Computed values

| Formula | Symmetry | Case | Functional | Result | measured |
|---|---|---|---|---|---|
| ordered W0.25Mo0.75N | P-3m1 | - | DFT (LDA) | a-axis lattice constant 2.816 Å; c lattice constant 11.26 Å; crystal density 11.34 g/cc; ⟨d_NN⟩ 2.145 Å; shortest N–neighbor distance in the first coordination shell 2.141 Å; maximum distance from N to its first-shell neighbors 2.163 Å | - |
| ordered Si0.5Sn0.5 | R3m | - | DFT (PBE) | a-axis lattice constant 4.275 Å; c lattice constant 52.95 Å; crystal density 4.363 g/cc; ⟨d_NN⟩ 2.561 Å; minimum Sn–neighbor distance d_min 2.606 Å | - |
| Pb4Pt | P4/nbm | - | DFT (PBEsol) | a-axis lattice constant 6.713 Å; c lattice constant 5.883 Å; crystal density 12.83 g/cc; ⟨d_NN⟩ 2.897 Å; shortest Pb–neighbor distance in the first coordination shell 2.897 Å; maximum distance from Pb to its first-shell neighbors 3.750 Å | a = 6.65, c = 5.97 Å (D1d) |
| ZrHgCO | P3m1 | - | DFT (PBEsol) | a-axis lattice constant 3.634 Å; c lattice constant 5.960 Å; crystal density 7.792 g/cc; ⟨d_NN⟩ 2.036 Å | - |
| LiLuH2F2 | R3m | at p = 8 GPa | DFT (PBEsol) | a-axis lattice constant 3.580 Å; c lattice constant 16.32 Å; crystal density 6.106 g/cc; ⟨d_NN⟩ 2.081 Å | - |
| NbSiC2 | P3m1 | -1.2% uniaxial strain along [0001] | DFT (r2SCAN) | a-axis lattice constant 3.216 Å; c lattice constant 16.26 Å; crystal density 4.960 g/cc; ⟨d_NN⟩ 1.953 Å; shortest C–neighbor distance in the first coordination shell 1.874 Å; maximum distance from C to its first-shell neighbors 2.160 Å | - |
| 1T-SnSe2 | P-3m1 | -1% uniaxial strain along [1-100] | PBE+D3(BJ) | a-axis lattice constant 3.814 Å; c lattice constant 6.034 Å; crystal density 6.005 g/cc; ⟨d_NN⟩ 2.719 Å; shortest Sn–neighbor distance in the first coordination shell 2.719 Å; maximum distance from Sn to its first-shell neighbors 2.731 Å | unstrained SnSe2 (hexagonal layered, P-3m1): a = 3.81, c = 6.133 Å (powder X-ray diffraction); unstrained SnSe2 (trigonal, P-3m1): density 6.01 g/cm³ |
| TaLaBa2O6 | R-3 | +1.5% biaxial strain parallel to (0001) | DFT (PBE) | a-axis lattice constant 6.279 Å; c lattice constant 14.69 Å; crystal density 6.857 g/cc; ⟨d_NN⟩ 2.213 Å; shortest Ta–neighbor distance in the first coordination shell 2.026 Å; maximum distance from Ta to its first-shell neighbors 2.026 Å | - |
| Co2Gd3B6 | P63/m | - | PBE+U | a-axis lattice constant 8.419 Å; c lattice constant 5.089 Å | - |
| GeSiCSn | R3m | - | DFT (PBEsol) | a-axis lattice constant 3.314 Å; c lattice constant 44.85 Å; crystal density 5.404 g/cc; ⟨d_NN⟩ 2.208 Å | - |
| Cu2CsCl3 | Cmcm | +1.5% biaxial strain parallel to (001) | DFT (r2SCAN) | a-axis lattice constant 9.958 Å; b-axis lattice constant 12.40 Å; c lattice constant 5.199 Å; crystal density 3.792 g/cc; ⟨d_NN⟩ 2.514 Å; shortest Cs–neighbor distance in the first coordination shell 3.522 Å | Cu2CsCl3 (Cmcm): a = 9.49, b = 11.88, c = 5.61 Å (diffraction, on the paper's own axes) |
| ordered Hf0.5Zr0.5GeO4 | P2 | - | DFT (r2SCAN) | a-axis lattice constant 4.648 Å; b-axis lattice constant 5.513 Å; c lattice constant 5.028 Å; crystal density 6.999 g/cc; ⟨d_NN⟩ 1.913 Å; lattice parameter β (conventional cell) 90.58 degrees | - |